First-principles data

1. Ca3LaY3O9 (space group R3): DFT (PBEsol) theoretical E_g (direct) 3.973 eV
2. Fe5 Mn1 (space group #216), 5 GPa: DFT (r2SCAN) (remark: without LO-TO splitting) highest optical phonon frequency at Γ 474 cm^-1
3. In2 N1 P1 (space group #156), ε_biax = +0.75% in the (0001) plane: DFT (r2SCAN) frequency of the lowest Γ-point optical mode (negative values denote imaginary frequencies) 43.22 cm^-1
4. Li1 Lu1 S2 (space group #141): hybrid DFT (HSE06) volumetric mass density 5.196 g/cm3, mean nearest-neighbour (NN) spacing 2.669 Å, lattice constant a 5.336 Å, length of lattice vector c 11.05 Å, mean bond length between the Lu site and its 6 nearest neighbours 2.672 Å
5. Cd2 Rb2 S4 Sr1 (space group #12): hybrid DFT (HSE06) theoretical band gap 2.77 eV
6. SrCaNCl (space group R3m): DFT (PBEsol) (remark: without LO-TO splitting) highest optical phonon frequency at Γ 411 cm^-1
7. Al1 Ga3 P3 Sb1 (space group #38): DFT (PBEsol) isotropic shear modulus μ (Hill approximation) 42.50 GPa, E_VRH 106.6 GPa, VRH Poisson's ratio 0.254, empirically estimated Vickers hardness 6.418 GPa, v_L (polycrystal) 5.528 km s⁻¹, transverse elastic wave velocity in the polycrystal 3.175 km s⁻¹
8. chalcopyrite MgSiAs2 (space group I-42d), -1% biaxial strain in the (110) plane: mTASK theoretical E_g (direct) 2.336 eV [measured: unstrained MgSiAs2 (I-42d): optical gap 1.83 eV (at an unstated temperature)]